First-principles data

At the r²SCAN level, Mg$_3$Au$_2$Zn$_4$ [C2/m, no. 12] shows an energy of formation of -0.3 eV per atom.
According to r²SCAN+rVV10, Ag$_3$ZrCl$_7$ [Cm, no. 8] has an energy of formation of -1.3 eV per atom.
According to r²SCAN, Sr$_2$Ni$_4$SbAs$_3$ [P-4m2, no. 115] has an energy of formation of -0.6 eV per atom.
At the r²SCAN+U level, KMgCrF$_6$ [P-31c, no. 163] shows an energy of formation of -3.4 eV per atom.
According to r²SCAN, Zr$_2$PdPtGa$_2$ [P-6m2, no. 187] has an energy of formation of -0.9 eV per atom.
At the r²SCAN level, AgZn$_5$ [Amm2, no. 38] shows an energy of formation of 0.0 eV per atom.
At the r²SCAN+rVV10 level, NaCa$_2$PuBr$_8$ [P2/m, no. 10] shows an energy of formation of -2.1 eV per atom.
According to r²SCAN, Pa4H15 [I-43d] has an energy of formation of -0.4 eV per atom.
At the r²SCAN level, Ir5InAl4 [P4/mmm] shows an energy of formation of -0.9 eV per atom.
According to r²SCAN, Y$_2$Rh$_3$Si [R-3m, no. 166] has an energy of formation of -1.0 eV per atom.
At the r²SCAN+rVV10 level, PaTe$_2$Br$_2$ [C2/m, no. 12] shows an energy of formation of -1.2 eV per atom.
At the r²SCAN level, Co$_2$Sn$_3$S$_3$ [R-3, no. 148] shows an energy of formation of -0.4 eV per atom.
According to r²SCAN, CaSnF$_6$ [Fm-3m, no. 225] has an energy of formation of -3.3 eV per atom.
At the r²SCAN level, Ca$_2$Ni$_2$Au [Immm, no. 71] shows an energy of formation of -0.3 eV per atom.
According to r²SCAN+U, Ba3BiPu2O9 [Cm] has an energy of formation of -2.9 eV per atom.
At the r²SCAN level, Zr$_3$SnO$_4$F$_6$ [Fm-3m, no. 225] shows an energy of formation of -3.6 eV per atom.
According to r²SCAN, LaYAlSi [Amm2, no. 38] has an energy of formation of -0.7 eV per atom.
At the r²SCAN+U level, CuZnF$_4$ [C2/c, no. 15] shows an energy of formation of -2.2 eV per atom.
At the r²SCAN level, LaIn$_3$ [P6$_3$/mmc, no. 194] shows an energy of formation of -0.6 eV per atom. In the lab, LaIn3 (AuCu3 type, Pm-3m) shows a formation enthalpy of -209 kJ/mol (298 K, calorimetry).
According to r²SCAN, V$_2$WMn [F-43m, no. 216] has an energy of formation of 0.0 eV per atom.
According to r²SCAN, Ca$_{12}$Ag$_6$Sn [Im-3, no. 204] has an energy of formation of -0.3 eV per atom.
According to r²SCAN, ZrPd [Pmma] has an energy of formation of -0.6 eV per atom. As measured, ZrPd (Cm) has a formation enthalpy of -122.6 kJ/mol (high-temperature mixing calorimetry at 1400 K).
At the r²SCAN level, SrCu$_2$ZnAl [Imm2, no. 44] shows an energy of formation of -0.1 eV per atom.
At the r²SCAN level, Ti2CoZn [P4/mmm] shows an energy of formation of -0.3 eV per atom.
According to r²SCAN, Ca2Rh4Sb3As [P-4m2] has an energy of formation of -0.7 eV per atom.
According to r²SCAN+rVV10, NaInI4 [P21/c] has an energy of formation of -0.9 eV per atom.
According to r²SCAN+rVV10, YAlSe3 [Cm] has an energy of formation of -1.5 eV per atom.
At the r²SCAN+U level, CsAcMo$_2$O$_7$ [P4/mmm, no. 123] shows an energy of formation of -2.6 eV per atom.
According to r²SCAN+rVV10, C$_{24}$H$_{32}$Cl$_2$N$_8$O$_2$Pt [P-1, no. 2] has an energy of formation of -0.1 eV per atom.
According to r²SCAN+U, Sr₂SmCu₂NbO₈ [I4/mcm, #140] has an energy of formation of -2.7 eV per atom.
According to r²SCAN+rVV10, Dy12C6I17 [C2/c] has an energy of formation of -1.4 eV per atom.
At the r²SCAN+rVV10 level, In$_2$SiS$_3$ [P-1, no. 2] shows an energy of formation of -0.6 eV per atom.